Crystal & Space group & System & Functional & Result & observed \\
\hline
BiTe & P-3m1 & - & rev-vdW-DF2 & volume 35 Å³ per atom & volume = 33.89 Å³/atom (diffraction) \\
SnO$_{2}$ & No. 227 & - & r²SCAN & shear modulus 15.5 GPa; Young's modulus 44 GPa & SnO2 (P42/mnm): shear modulus = 101 GPa (single crystal, Voigt-Reuss-Hill average of ultrasonic elastic constants), Young's modulus = 263 GPa (298 K) \\
TiS & No. 187 & (11$\bar{2}$0)-oriented surface & r²SCAN & surface energy 1.8 J/m² & - \\
Cs$_{2}$Cr$_{3}$Te$_{6}$ & No. 12 & - & r²SCAN & shear modulus 13 GPa; Young's modulus 34 GPa & - \\
Ti$_{4}$MoTe$_{4}$ & No. 87 & non-spin-polarized & r2SCAN+rVV10 & density 6.92 g/cm³; cohesive energy 4.70 eV/atom; states at Fermi level 0.722 per eV per atom & - \\
LaSBr & No. 61 & - & HSE06+D3 & calculated least direct gap 3.54 eV; density 4.92 g/cm³; energy above competing phases 7 meV/atom & density = 4.72 g/cm³ (CeSI type, orthorhombic, X-ray density) \\
Nd4Sb3 & I-43d & (310) surface & r2SCAN+rVV10 & surface energy 1.1 J/m² & - \\
Cu$_{2}$HgSiS$_{4}$ & No. 31 & - & derived from AMSET without the carriers' screening of phonons (r2SCAN's bands fitted to HSE06's, with spin-orbit coupling), and from the phonons' Boltzmann equation (r2SCAN) & peak figure of merit with holes at 600 K for the lattice scaled from 300 K 0.56 & - \\
GeO2 & Pa-3 & - & AMSET (on r2SCAN's bands) & mobility of electrons in the photodiode 554.2 cm²/(V s); mobility of holes in the photodiode 10.8 cm²/(V s) & - \\
Li4PbMnO6 & C2 & - & r2SCAN+U & largest atomic moment 2.66 μB; magnetisation 0.00 T; lead of parallel spins over the best other order -6 meV per magnetic atom & - \\
Ni$_{2}$N & No. 123 & - & r²SCAN & bulk modulus 248 GPa & - \\
SrZnOTe & P63mc & - & r2SCAN with the gap of HSE06, with independent particles & highest principal refractive index at 532 nm 2.60 & - \\
SrCu$_{2}$O$_{2}$ & No. 141 & temperature: 300 & Boltzmann equation in the hybrid HSE06 & mean lattice thermal conductivity at 300 K by the Boltzmann equation in HSE06 2.30 W/(m K); lattice thermal conductivity in its worst direction at 300 K by the Boltzmann equation in HSE06 2.22 W/(m K); ratio of the best direction's lattice thermal conductivity to the worst's at 300 K by the Boltzmann equation in HSE06 1.10; mean width of the phonons, as a share of their frequency, at 300 K by the Boltzmann equation in HSE06 7.57 %; share of the lattice thermal conductivity that is tunnelling between modes at 300 K by the Boltzmann equation in HSE06 15.32 % & - \\
BaMg$_{3}$TiN$_{4}$ & No. 8 & - & HSE & calculated least direct gap 3.63 eV & - \\
Ag$_{3}$Al$_{4}$ & No. 166 & - & r²SCAN & density 6.22 g/cm³; energy above competing phases 14 meV/atom; cohesive energy 3.30 eV/atom; states at Fermi level 0.29 per eV per atom & - \\
Th$_{2}$Pd & No. 140 & (001)-oriented surface & r²SCAN & surface energy 1.3 J/m² & - \\
PbSi$_{3}$O$_{8}$ & No. 154 & - & r²SCAN & volume 14 Å³ per atom & - \\
dmitryivanovite (CaAl$_{2}$O$_{4}$) & - & - & r²SCAN & bulk modulus 90 GPa & - \\
Ag$_{6}$TcF$_{12}$ & No. 148 & - & r²SCAN & shear modulus 10 GPa; Young's modulus 28 GPa & - \\
GdBO$_{3}$ & No. 15 & - & r2SCAN, with HSE06's ε∞ & highest vibration at Γ, with the longitudinal shift 1189 cm⁻¹; static birefringence 0.53 & - \\
MnP-type CrP & Pnma & - & DFT-LDA & formation energy -0.7 eV per atom & formation enthalpy = -0.5529 eV/atom (298 K, relative to red phosphorus) \\
Pb$_{3}$(AsO$_{4}$)$_{2}$ & No. 14 & - & HSE & volume 16 Å³ per atom & volume = 15.04 Å³/atom (diffraction) \\
MnPd$_{2}$Cu$_{5}$ & No. 55 & - & r²SCAN & bulk modulus 157 GPa & - \\
Sr$_{4}$Zr$_{3}$TiO$_{12}$ & No. 2 & - & HSE & volume 13 Å³ per atom & - \\